Computed values

compound, space group, functional, remark, result, experiment
trigonal F1 Gd1 O5 U2, "P-3m1, #164", r²SCAN, -, magnetization M 0.00 Bohr magnetons per atom, -
hexagonal Eu2 La3 Pb3, "P6_3/mcm, #193", r²SCAN, -, formation enthalpy -0.75 eV/atom, -
monoclinic B2 Co3 Mn3, "P2_1, #4", r²SCAN, -, magnetization M 1.70 Bohr magnetons per atom, -
I-Cu2WS4, -, r2SCAN+rVV10, -, computed minimum direct energy gap 1.94 eV, -
trigonal Au5 K3 Si2, "P-3m1, #164", r²SCAN, -, calculated density 7.47 g/cc; energy above the lowest-energy combination of other phases -2 meV atom⁻¹; E_coh per atom 3.28 eV/atom; N(EF) 0.12 per eV per atom, -
trigonal Ca3 Mn2 S7 Tl4, "P-3m1, #164", r²SCAN, -, formation enthalpy -1.32 eV/atom, -
BS, P-3m1, HSE06, -, magnetization M 0.00 Bohr magnetons per atom, -
orthorhombic Li2 Mg1 O4 Si1, "Pmn2_1, #31", r²SCAN, -, formation enthalpy -2.81 eV/atom, -
Sr4Fe3PtO12, Im-3m, PBE, -, max. atomic moment 2.86 Bohr magnetons; magnetisation μ0M 0.59 T; absolute DOS spin polarization at EF 95 %; energy change from FM to the most stable non-FM ordering 60 meV per magnetic atom, -
monoclinic Ag3 O4 P1, "C2, #5", r²SCAN, -, magnetization M 0.00 Bohr magnetons per atom, -
Na2CuBe3P3, Imm2, r2SCAN+rVV10, -, average volume per atom 14.6 Å³ per atom, -
tetragonal Cr1 Cs1 I4 K1, "I-4m2, #119", r²SCAN, -, average volume per atom 49.0 Å³ per atom, -
rhombohedral Mn1 O3 Pd1, "R-3, #148", r2SCAN+U, -, magnetization M 0.20 Bohr magnetons per atom, -
Mn4NBr5, P-3m1, r2SCAN+U+rVV10, the magnetic order is undecided, absolute DOS spin polarization at EF 100 %; energy change from FM to the most stable non-FM ordering -140 meV per magnetic atom, -
orthorhombic Ag2 F11 Li4, "Amm2, #38", r²SCAN, -, calculated density 3.67 g/cc; energy above the lowest-energy combination of other phases 49 meV atom⁻¹; E_coh per atom 3.31 eV/atom, -
cubic F6 Ti1 Tl2, "Fm-3m, #225", r2SCAN+rVV10, -, calculated density 6.28 g/cc; energy above the lowest-energy combination of other phases 31 meV atom⁻¹; E_coh per atom 4.65 eV/atom, -
t-ZrO2, -, an optimally tuned hybrid with spin-orbit coupling, -, computed energy band gap 6.17 eV, band gap 5.8 eV (tetragonal)
tetragonal As1 Mn1 Na1, "P4/nmm, #129", r2SCANh, -, max. atomic moment 4.17 Bohr magnetons; magnetisation μ0M 0.00 T; energy change from FM to the most stable non-FM ordering -382 meV per magnetic atom, "ordered moment 4.01 μB (powder, for Mn, 14 K, neutron diffraction)"
Ag7ZrF15, Cm, r²SCAN, -, calculated density 5.68 g/cc; energy above the lowest-energy combination of other phases 19 meV atom⁻¹; E_coh per atom 3.56 eV/atom, -
orthorhombic Al1 Be1 Mn3 Si4, "Fdd2, #43", PBE, -, average volume per atom 11.3 Å³ per atom, -
orthorhombic As1 Se1 Y1, "Pnma, #62", r²SCAN, -, calculated density 5.98 g/cc; energy above the lowest-energy combination of other phases -35 meV atom⁻¹; E_coh per atom 4.83 eV/atom; N(EF) 0.00 per eV per atom, -
trigonal Cd2 Cl1 I1, "P3m1, #156", r2SCAN+rVV10, -, formation enthalpy -0.71 eV/atom, -
rhombohedral F3 Pb1 Rb1, "R3c, #161", HSE06, -, computed energy band gap 5.15 eV, -
HoPt3, Pm-3m, PBE, 4f moments left out, magnetization M 0.00 Bohr magnetons per atom, -